DFT results

- matlockite-type BiOBr: LDA a 3.883 Å, c 7.886 Å [lab value: a = 3.925 Å (powder)]
- CrB-type NbB: BEEF-vdW a 3.306 Å, lattice parameter b 8.758 Å, c 3.171 Å [lab value: a = 3.298, b = 8.724, c = 3.166 Å (diffraction, on the paper's own axes)]
- Cs2ZnGe3Te8 (P212121): r²SCAN a 8.253 Å, lattice parameter b 13.649 Å, c 19.028 Å [lab value: a = 8.134, b = 13.114, c = 18.826 Å (293 K, diffraction, on the paper's own axes)]
- LBO (LiB3O5) (Pna21): PBE a 8.511 Å, c 5.256 Å [lab value: a = 8.446, b = 7.375, c = 5.175 Å (223 K, diffraction, on the paper's own axes)]
- defect pyrochlore AgSbO3: vdW-DF3-opt2 a 10.349 Å [lab value: a = 10.25 Å]
- CuBa2TeO6 (C2/m, no. 12): AM05 a 10.368 Å, lattice parameter b 5.676 Å, c 10.179 Å, unit-cell angle β 107.29 deg
- Zn2PN3 (Cmc21): PBE a 9.409 Å, lattice parameter b 5.499 Å, c 4.987 Å [lab value: a = 9.418, b = 5.44, c = 4.948 Å (powder X-ray diffraction, on the paper's own axes)]
- Sn3Sc5 (P6_3/mcm, no. 193): r²SCAN+rVV10 a 8.400 Å, c 6.066 Å [lab value: a = 8.35, c = 6.055 Å (diffraction)]
- In2Zn3S6 (P3m1, no. 156): RPBE a 3.960 Å, c 18.831 Å [lab value: a = 3.87, c = 18.9 Å (X-ray diffraction)]
- siderite (FeCO3) (R-3c, no. 167): B3LYP a 4.725 Å, c 15.621 Å [lab value: a = 4.68, c = 15.26 Å (siderite)]
- Zn2Mo3O8 (P63mc): rVV10 a 5.855 Å, c 10.026 Å [lab value: a = 5.784, c = 9.9 Å (single crystal, single-crystal X-ray diffraction)]
- AlB2-type MnB2: RPBE a 3.018 Å, c 2.988 Å [lab value: a = 3.009, c = 3.037 Å (hexagonal)]
- SnF4 (I4/mmm, no. 139): r²SCAN a 4.073 Å, c 7.849 Å [lab value: a = 4.05, c = 7.93 Å (tetragonal)]
- chalcopyrite AgAlS2 (I-42d): BEEF-vdW a 5.819 Å, c 10.435 Å [lab value: a = 5.707, c = 10.28 Å (chalcopyrite, 298 K)]
- BiBa6B3S12 (P2_1/c, no. 14): PBE+D3 a 12.835 Å, lattice parameter b 21.024 Å, c 8.294 Å, unit-cell angle β 101.50 deg
- In2La2BaSe7 (Pbam, no. 55): revPBE+D3 a 12.016 Å, lattice parameter b 12.812 Å, c 4.174 Å
- LaTe3 (Cmcm, no. 63): BEEF-vdW a 4.461 Å, lattice parameter b 27.208 Å, c 4.461 Å [lab value: a = 4.404, c = 4.421 Å (single crystal, synchrotron X-ray diffraction, on the paper's own axes)]
- In2Te3 (Imm2): HSE06 a 4.410 Å, lattice parameter b 13.304 Å, c 6.347 Å
- W2BiErO9 (Pnma, no. 62): r²SCAN+D3 a 31.749 Å, lattice parameter b 5.608 Å, c 3.925 Å [lab value: a = 32.112, b = 5.64, c = 3.958 Å (293 K, diffraction, on the paper's own axes)]
- monoclinic CuF2: PBE a 3.448 Å, lattice parameter b 4.614 Å, c 5.363 Å, unit-cell angle β 119.31 deg [lab value: a = 3.294, b = 4.568, c = 5.358 Å (4.2 K, neutron powder diffraction, on the paper's own axes)]
- Pb4B2O10S (P2_1/c, no. 14): MS2 a 6.955 Å, lattice parameter b 15.907 Å, c 9.524 Å, unit-cell angle β 109.55 deg
- Ga4SnSe7 (Pc): RPBE a 7.870 Å, lattice parameter b 6.990 Å, c 13.630 Å, unit-cell angle β 104.91 deg [lab value: a = 7.577, b = 6.666, c = 13.023 Å (293 K, X-ray diffraction, on the paper's own axes)]
- ScGdS3 (Pnma, no. 62): optB88-vdW a 7.071 Å, lattice parameter b 9.500 Å, c 6.403 Å [lab value: a = 7.036, b = 9.457, c = 6.383 Å (diffraction, on the paper's own axes)]
- Zr2Co (I4/mcm): PBEsol a 6.261 Å, c 5.407 Å [lab value: a = 6.364, c = 5.518 Å (diffraction)]
- La2MgTiO6 (P21/c): HSE06 a 5.536 Å, c 9.596 Å, unit-cell angle β 125.14 deg [lab value: a = 5.564 Å (powder XRD, on the paper's own axes)]
- L10 HgPt: RPBE a 3.058 Å, c 3.967 Å [lab value: a = 2.971, c = 3.825 Å (diffraction)]
- monoclinic KClO3: r²SCAN+rVV10 a 4.608 Å, lattice parameter b 5.510 Å, c 6.705 Å, unit-cell angle β 106.99 deg [lab value: a = 4.657, b = 5.591, c = 7.099 Å (single crystal, single-crystal X-ray diffraction, on the paper's own axes)]
- CuSr2O2Br2 (I4/mmm, no. 139): PBE a 3.989 Å, c 19.661 Å [lab value: a = 3.991, c = 17.136 Å (single crystal, single-crystal X-ray diffraction)]
- galenobismutite (Bi2PbS4): revPBE+D3 a 11.592 Å, lattice parameter b 4.050 Å, c 14.386 Å [lab value: a = 11.79, b = 4.1, c = 14.59 Å (diffraction, on the paper's own axes)]
- PrNi5 (P6/mmm): r²SCANh a 4.951 Å, c 3.918 Å [lab value: a = 4.957 Å]
- body-centered cubic Li: PBE0 a 3.459 Å [lab value: a = 3.5 Å (bcc, 298 K)]
- InN: PBE0 a 3.536 Å, c 5.700 Å [lab value: a = 3.54, c = 5.74 Å (wurtzite)]